| Compound | Symmetry | Case | observed | Functional | Remark | Highest zone-center phonon [cm-1] |
|---|---|---|---|---|---|---|
| monoclinic ordered KAl₀.₅In₀.₅O₂ | P2/m | - | - | PBEsol | without LO-TO splitting | 544 |
| trigonal ordered In₀.₅Ga₀.₅S₀.₂₅Te₀.₇₅ | P3m1 | +3% biaxial strain in the (0001) plane | - | PET-OMAD-S+D3(BJ) (machine-learned potential) | without LO-TO splitting | 276 |
| cubic TaNiSi | F4̄3m | - | - | PBEsol | without LO-TO splitting | 309 |
| trigonal TaVCSe₂ | P3m1 | - | - | HSE06+D3(BJ) | without LO-TO splitting | 630 |
| monoclinic ordered PbSnSeTe₀.₅S₀.₅ | Cm | +1.6% uniaxial strain along [010], other dimensions held | - | PBEsol | doubtful: this method may have relaxed the cell to another structure than the given one; without LO-TO splitting | 161 |
| Au2Tl2I3Br5 | P1 | -1.5% biaxial strain in the (001) plane | - | r2SCAN+rVV10 | without LO-TO splitting | 240 |
| K2PdH6 | Fm-3m | - | - | r2SCAN | without LO-TO splitting | 1975 |
| niobium gallium carbide MAX phase | P6₃/mmc | -1.5% biaxial strain in the (0001) plane | - | MACE-MPA-0 (machine-learned potential) | without LO-TO splitting | 530 |
| rhombohedral Ba₂PdCuAl₆ | R3̄m | - | - | PET-OMat-S (machine-learned potential) | without LO-TO splitting | 423 |
| tetragonal CaCu₂Si₂N | I4/mmm | - | - | LDA | without LO-TO splitting | 1018 |
| tetragonal VWCo₂Sb₂ | P4̄m2 | - | - | MACE-MPA-0 (machine-learned potential) | without LO-TO splitting | 237 |
| HfPtCuZn | F-43m | - | - | PET-OMAD-S (machine-learned potential) | without LO-TO splitting | 163 |
| orthorhombic ordered Ga₀.₂₅Al₀.₇₅P₀.₇₅Sb₀.₂₅ | Pmm2 | on the lattice of GaAl3P3As | - | PBEsol | without LO-TO splitting | 461 |
| cubic VRuIrGa | F4̄3m | at 3 GPa | - | r2SCAN | without LO-TO splitting | 244 |
| tetragonal Zr₄RhGa | I422 | - | - | PET-OMat-S (machine-learned potential) | without LO-TO splitting | 237 |
| AlB2-type CaSi2 | P6/mmm | at 2.5 GPa | CaSi2 (layered Zintl phase, R-3m) at ambient pressure: highest zone-centre phonon 415 cm⁻¹ (powder, Raman spectroscopy) | LDA | without LO-TO splitting | 448 |
| cubic lithium hexahydridoplatinate(IV) | Fm3̄m | +3.6% biaxial strain in the (001) plane | - | r2SCAN | without LO-TO splitting | 2200 |
| tetragonal NbWRu₆Si₄ | I4/mmm | +1% uniaxial strain along [001] | - | PET-OMAD-S (machine-learned potential) | without LO-TO splitting | 400 |
| tetragonal TaNi₂Si₂ | I4/mmm | - | - | PBEsol | without LO-TO splitting | 564 |
| ZrFeRhGa | F-43m | at 9 GPa | - | r2SCAN | without LO-TO splitting | 252 |
| trigonal BaMg₂P₂O₈ | P3̄ | - | - | WC | without LO-TO splitting | 1160 |
| monoclinic ZnAu₂F₈ | C2/m | - | - | rVV10 | without LO-TO splitting | 564 |
| rhombohedral ordered GeS₀.₂Se₀.₆Te₀.₂ | R3m | +1% biaxial strain in the (0001) plane, other dimensions held | - | PBEsol | without LO-TO splitting | 230 |
| monoclinic silver diphosphide | P2₁/c | - | - | PBEsol | without LO-TO splitting | 468 |
| BaZrN2 | P4/nmm | at 4 GPa | - | PBEsol | without LO-TO splitting | 725 |
| cubic IrCu | Pm3̄m | - | - | LDA | without LO-TO splitting | 257 |
| trigonal Al₃PBiSb | P3m1 | - | - | PET-OMAD-S (machine-learned potential) | without LO-TO splitting | 419 |
| tetragonal MnCo₃Ga₄ | P4/mmm | +3% uniaxial strain along [001] | - | PBEsol | without LO-TO splitting | 257 |
| Hf3TiO8 | C2/m | on the lattice of Hf3ZrO8 | - | PET-OMat-S (machine-learned potential) | without LO-TO splitting | 722 |
| orthorhombic Ca₃Fe₂O₅ | Immm | - | - | r2SCAN | without LO-TO splitting | 620 |
| monoclinic Si₃C | C2/m | +1.5% biaxial strain in the (001) plane, other dimensions held | - | PET-OMat-S (machine-learned potential) | without LO-TO splitting | 642 |
| tetragonal TiCoPtAl | I4̄m2 | - | - | PET-OMat-S (machine-learned potential) | without LO-TO splitting | 342 |